{"compound": "NbSe2", "space_group": "P63/mmc", "system": "sheet, 4 layers", "method": "PBE+D3(BJ)", "electron work function [eV]": 5.6, "lab value": "NbSe2 (P63/mmc): work function = 5.9 eV"}
{"compound": "orthorhombic LiC", "space_group": "Immm", "system": "C_i^{0} center, 32-atom cell", "method": "LDA", "calculated max. energy gap near EF [eV]": 1.441, "calculated electronic gap between occupied and empty levels [eV]": 1.441}